Calculated properties

According to GW (G0W0@r2SCAN), monoclinic BaTi(AsO4)2 (C2/m, No. 12) has a calculated least direct gap of 5.25 eV, a quasiparticle weight at valence top of 0.75, a quasiparticle weight at conduction bottom of 0.75, a calculated band gap with spin-orbit coupling of 5.17 eV and a calculated least direct gap with spin-orbit coupling of 5.25 eV.

At the r2SCAN+rVV10 level, orthorhombic CsLiBi2Se4 (cesium lithium bismuth selenide) (Cmcm, No. 63) shows a calculated least direct gap of 1.06 eV and a calculated band gap with spin-orbit coupling of 0.28 eV.

At the HSE06 level, tetragonal Fr3BeH5 (francium beryllium hydride) (I4/mcm, No. 140) shows a calculated least direct gap of 3.41 eV, a calculated band gap with spin-orbit coupling of 3.33 eV and a calculated least direct gap with spin-orbit coupling of 3.38 eV.

According to HSE06, monoclinic CuCrTiS4 (copper chromium titanium sulfide) (Cm, No. 8) has a calculated least direct gap of 0.60 eV.

According to r²SCAN, monoclinic Bi2ScAlO6 (bismuth scandium aluminum oxide) (P21/c, No. 14) has a calculated least direct gap of 3.23 eV and a calculated band gap with spin-orbit coupling of 2.53 eV.

At the HSE06 level, orthorhombic La2Al2GeS8 (Cmc21, No. 36) shows a calculated least direct gap of 3.00 eV and a calculated band gap with spin-orbit coupling of 2.81 eV.

According to HSE06, RaTiF6 (R-3m) has a calculated least direct gap of 6.90 eV, a calculated band gap with spin-orbit coupling of 6.79 eV and a calculated least direct gap with spin-orbit coupling of 6.90 eV.

According to HSE06, Cs2InPu3O12 (R-3m) has a calculated least direct gap of 2.07 eV.

According to HSE06, tetragonal MnCrAsO6 (P42nm, No. 102) has a calculated least direct gap of 2.61 eV.

At the HSE06 level, orthorhombic TlHCO2 (Pnna, No. 52) shows a calculated least direct gap of 4.41 eV, a calculated band gap with spin-orbit coupling of 4.18 eV and a calculated least direct gap with spin-orbit coupling of 4.18 eV.

At the HSE06 level, monoclinic Hf-Zr-Pd-Sn compound HfZrPd2Sn2 (Pm, No. 6) shows a calculated least direct gap of 0.61 eV, a calculated band gap with spin-orbit coupling of 0.59 eV and a calculated least direct gap with spin-orbit coupling of 0.59 eV.

At the HSE06 level, monoclinic MgUCl6 (magnesium uranium chloride) (C2/m, No. 12) shows a calculated least direct gap of 3.16 eV.

According to HSE06, trigonal CsYMnBr6 (cesium yttrium manganese bromide) (P312, No. 149) has a calculated least direct gap of 4.83 eV.

At the HSE06 level, rhombohedral NH4Be2(BO3)F2 (R3, No. 146) shows a calculated least direct gap of 8.08 eV and a calculated band gap with spin-orbit coupling of 8.05 eV. In the lab, NH4Be2(BO3)F2 (R32) shows an optical gap of 8.12 eV (UV absorption edge).

At the GW (G0W0@r2SCAN) level, rhombohedral BaMg2(AsO4)2 (R-3, No. 148) shows a calculated least direct gap of 7.08 eV, a quasiparticle weight at valence top of 0.79, a quasiparticle weight at conduction bottom of 0.85, a calculated band gap with spin-orbit coupling of 7.06 eV and a calculated least direct gap with spin-orbit coupling of 7.06 eV.

According to HSE06, C6H6LiNO4 (P21/c) has a calculated least direct gap of 3.95 eV and a calculated band gap with spin-orbit coupling of 3.82 eV.

At the HSE06 level, triclinic V4(P4O13)(PO4)(P2O7) (P-1, No. 2) shows a calculated least direct gap of 1.51 eV.

At the HSE06 level, monoclinic Sr2NCl3 (C2/m, No. 12) shows a calculated least direct gap of 2.14 eV and a calculated band gap with spin-orbit coupling of 2.08 eV.

According to r2SCAN+rVV10, triclinic C7H7NO5U (P-1, No. 2) has a calculated least direct gap of 2.32 eV and a calculated band gap with spin-orbit coupling of 2.00 eV.

At the HSE06 level, orthorhombic Gd(SeO3)Cl (Pnma, No. 62) shows a calculated least direct gap of 6.10 eV.

At the HSE06 level, monoclinic C6H5N5 (Cc, No. 9) shows a calculated least direct gap of 4.21 eV and a calculated band gap with spin-orbit coupling of 4.12 eV.

At the r2SCAN+rVV10 level, cubic Fr2LiSbAt6 (Fm-3m, No. 225) shows a calculated least direct gap of 1.87 eV, a calculated band gap with spin-orbit coupling of 0.90 eV and a calculated least direct gap with spin-orbit coupling of 1.20 eV.

At the HSE06 level, orthorhombic CaLaCuS3 (calcium lanthanum copper sulfide) (Pnma, No. 62) shows a calculated least direct gap of 1.93 eV and a calculated band gap with spin-orbit coupling of 1.93 eV.

According to HSE06, orthorhombic CsKZnH4 (cesium potassium zinc hydride) (Cmcm, No. 63) has a calculated least direct gap of 4.47 eV and a calculated band gap with spin-orbit coupling of 4.47 eV.

At the r²SCAN level, monoclinic AcInO2Se (P21/m, No. 11) shows a calculated least direct gap of 2.11 eV and a calculated band gap with spin-orbit coupling of 1.95 eV.

At the HSE06 level, monoclinic AgCuF3 (silver copper fluoride) (C2/m, No. 12) shows a calculated least direct gap of 3.22 eV.

At the r²SCAN level, orthorhombic Cu4BrCl5 (Pmmn, No. 59) shows a calculated least direct gap of 0.18 eV.

According to r2SCAN+rVV10, tetragonal Tl4PbSe3 (thallium lead selenide) (P4/ncc, No. 130) has a calculated least direct gap of 0.32 eV and a calculated band gap with spin-orbit coupling of 0.00 eV. Experiment gives it a band gap of 0.34 eV (tetragonal, single crystal, ellipsometry / UV-vis diffuse reflectance).

According to HSE06, rhombohedral Ba3Gd(BO3)3 (R-3, No. 148) has a calculated least direct gap of 6.33 eV.

At the r2SCAN+U+rVV10 level, VO(HPO4)·4H2O (P-1) shows a calculated least direct gap of 2.35 eV.

At the r²SCAN level, tetragonal PbO2 (lead oxide) (I41/amd, No. 141) shows a calculated least direct gap of 0.57 eV and a calculated band gap with spin-orbit coupling of 0.18 eV. Experimentally, PbO2 (β, P42/mnm) has an optical gap of 1.7 eV.

According to HSE06, orthorhombic LaZnInSe3 (lanthanum zinc indium selenide) (Pnma, No. 62) has a calculated least direct gap of 1.65 eV and a calculated band gap with spin-orbit coupling of 1.59 eV.